First-principles data

Ba4BiTe2Br in I4/mmm, #139 | HSE06 | crystallographic density D_x: 5.218 g/cm³ | average nearest-neighbour interatomic distance: 3.478 angstrom | a-axis length: 7.015 angstrom | lattice constant c: 14.14 angstrom | average distance from the Bi site to its 6 nearest neighbors: 3.481 angstrom
ZrTaCSn in P3m1, #156, P3m1 order with 17% unlike pairs | r2SCAN | crystallographic density D_x: 9.967 g/cm³ | average nearest-neighbour interatomic distance: 2.435 angstrom | a-axis length: 3.303 angstrom | lattice constant c: 28.42 angstrom
BaAgPTe4 in I-4, #82 | HSE06 | crystallographic density D_x: 4.631 g/cm³ | average nearest-neighbour interatomic distance: 2.650 angstrom | a-axis length: 8.085 angstrom | lattice constant c: 8.630 angstrom | Te-site bond distance averaged over the first neighbor shell: 2.460 angstrom
Au-In-Bi compound AuIn3Bi3 in I4mm, #107 | PBEsol | crystallographic density D_x: 10.54 g/cm³ | average nearest-neighbour interatomic distance: 3.191 angstrom | a-axis length: 3.368 angstrom | lattice constant c: 32.47 angstrom | average distance from the Au site to its 12 nearest neighbors: 3.132 angstrom
Sn3CGe2 in P-4m2 | r2SCAN | crystallographic density D_x: 5.904 g/cm³ | average nearest-neighbour interatomic distance: 2.461 angstrom | a-axis length: 4.069 angstrom | lattice constant c: 17.44 angstrom | Sn-site bond distance averaged over the first neighbor shell: 2.464 angstrom
Sr2FeO3Cl in P4/nmm | r2SCAN+D3(BJ) | crystallographic density D_x: 4.759 g/cm³ | average nearest-neighbour interatomic distance: 2.253 angstrom | a-axis length: 3.928 angstrom | lattice constant c: 14.22 angstrom | Sr-site bond distance averaged over the first neighbor shell: 2.535 angstrom [lab value: a = 3.92, c = 14.297 Å]
molybdenum gold oxide Mo4Au3O12 in Im-3, #204, -1% biaxial strain in the (001) plane | r2SCAN | crystallographic density D_x: 8.677 g/cm³ | average nearest-neighbour interatomic distance: 2.007 angstrom | smallest first-neighbour distance of gold: 2.262 angstrom | maximum first-shell Au–neighbour separation r_max: 2.280 angstrom | strain component in the direction normal to (001): 0.582 %
titanium lead antimonide Ti4PbSb in P-6m2, #187 | r2SCAN | crystallographic density D_x: 7.758 g/cm³ | average nearest-neighbour interatomic distance: 2.768 angstrom | a-axis length: 4.785 angstrom | lattice constant c: 5.618 angstrom | average distance from the Pb site to its 11 nearest neighbors: 2.958 angstrom
strontium indium germanide SrIn4Ge3 in P4/mmm, #123 | r2SCAN | crystallographic density D_x: 6.123 g/cm³ | average nearest-neighbour interatomic distance: 2.905 angstrom | a-axis length: 4.507 angstrom | lattice constant c: 10.21 angstrom | average distance from the In site to its 4 nearest neighbors: 2.961 angstrom
Cu-In-Sn-Bi compound Cu3InSn3Bi in Pmm2, #25 | PBEsol | crystallographic density D_x: 8.223 g/cm³ | average nearest-neighbour interatomic distance: 2.677 angstrom | a-axis length: 4.455 angstrom | lattice parameter b: 8.238 angstrom | lattice constant c: 4.790 angstrom | average distance from the Cu site to its 6 nearest neighbors: 2.652 angstrom
Cr2P2O7 (chromium(II) diphosphate) in P21/c, #14 | r2SCAN | crystallographic density D_x: 3.633 g/cm³ | average nearest-neighbour interatomic distance: 1.610 angstrom | a-axis length: 4.566 angstrom | lattice parameter b: 10.26 angstrom | lattice constant c: 5.555 angstrom | interaxial angle β in the conventional cell: 102.4 deg
cadmium hafnium fluoride CdHfF6 in R-3, #148 | PBEsol | crystallographic density D_x: 4.518 g/cm³ | average nearest-neighbour interatomic distance: 2.021 angstrom | a-axis length: 5.942 angstrom | lattice constant c: 14.60 angstrom | average distance from the Cd site to its 6 nearest neighbors: 2.221 angstrom
Mg2SnSi2O8 in C2/m | HSE06 | crystallographic density D_x: 4.455 g/cm³ | average nearest-neighbour interatomic distance: 1.852 angstrom | a-axis length: 10.24 angstrom | lattice parameter b: 5.504 angstrom | lattice constant c: 4.984 angstrom | interaxial angle β in the conventional cell: 111.2 deg
Ag-Au-In compound AgAuIn4 in Pmma, #51 | r2SCAN | crystallographic density D_x: 9.177 g/cm³ | average nearest-neighbour interatomic distance: 2.843 angstrom
cadmium chloride CdCl3 in C2, #5 | PBEsol | crystallographic density D_x: 3.076 g/cm³ | average nearest-neighbour interatomic distance: 2.390 angstrom | a-axis length: 11.52 angstrom | lattice parameter b: 6.205 angstrom | lattice constant c: 7.916 angstrom | interaxial angle β in the conventional cell: 123.4 deg
Ti2WMoS8 in Imm2 | rev-vdW-DF2 | crystallographic density D_x: 4.753 g/cm³ | average nearest-neighbour interatomic distance: 2.418 angstrom | a-axis length: 3.238 angstrom | lattice parameter b: 24.30 angstrom | lattice constant c: 5.612 angstrom | average distance from the Ti site to its 6 nearest neighbors: 2.415 angstrom
La-Pd-Al compound LaPdAl in P-6m2, #187 | r2SCAN | crystallographic density D_x: 6.361 g/cm³ | average nearest-neighbour interatomic distance: 2.818 angstrom | a-axis length: 4.463 angstrom | lattice constant c: 4.120 angstrom | average distance from the Al site to its 3 nearest neighbors: 2.577 angstrom
ordered Mg0.5Cd0.5S in Cm, #8 | HSE06 | crystallographic density D_x: 3.465 g/cm³ | average nearest-neighbour interatomic distance: 2.479 angstrom | a-axis length: 13.26 angstrom | lattice parameter b: 8.189 angstrom | lattice constant c: 9.706 angstrom | interaxial angle β in the conventional cell: 133.0 deg
manganese aluminum germanide MnAl2Ge in P63/mmc, #194 | PBEsol | crystallographic density D_x: 5.295 g/cm³ | average nearest-neighbour interatomic distance: 2.467 angstrom | a-axis length: 4.072 angstrom | lattice constant c: 7.928 angstrom | average distance from the Ge site to its 3 nearest neighbors: 2.351 angstrom
calcium titanium selenide Ca2TiSe4 in Cmmm, #65 | r2SCAN | crystallographic density D_x: 3.849 g/cm³ | average nearest-neighbour interatomic distance: 2.698 angstrom | a-axis length: 8.509 angstrom | lattice parameter b: 11.53 angstrom | lattice constant c: 3.904 angstrom | average distance from the Ti site to its 6 nearest neighbors: 2.625 angstrom
Ti-Nb-Ru-Co compound Ti3NbRu3Co in P4mm, #99 | PBEsol | crystallographic density D_x: 8.815 g/cm³ | average nearest-neighbour interatomic distance: 2.617 angstrom | a-axis length: 3.037 angstrom | lattice constant c: 12.22 angstrom | average distance from the Nb site to its 14 nearest neighbors: 2.840 angstrom
potassium cerium copper sulfide K2CeCu2S4 in C2/m, #12 | HSE06 | crystallographic density D_x: 3.873 g/cm³ | average nearest-neighbour interatomic distance: 2.582 angstrom | a-axis length: 14.36 angstrom | lattice parameter b: 3.982 angstrom | lattice constant c: 7.546 angstrom | interaxial angle β in the conventional cell: 109.7 deg [lab value: a = 14.32, b = 3.961, c = 7.496 Å (on the paper's own axes)]
Zr-Rh-Ni-Pd compound Zr2Rh4NiPd in Cmmm, #65 | PBEsol | crystallographic density D_x: 10.74 g/cm³ | average nearest-neighbour interatomic distance: 2.704 angstrom | a-axis length: 7.625 angstrom | lattice parameter b: 7.868 angstrom | lattice constant c: 3.913 angstrom | average distance from the Zr site to its 12 nearest neighbors: 2.748 angstrom
Bi3PTe6 in R3m, #160 | r2SCAN+rVV10 | crystallographic density D_x: 7.265 g/cm³ | average nearest-neighbour interatomic distance: 3.015 angstrom | a-axis length: 4.278 angstrom | lattice constant c: 61.59 angstrom | average distance from the P site to its 6 nearest neighbors: 2.896 angstrom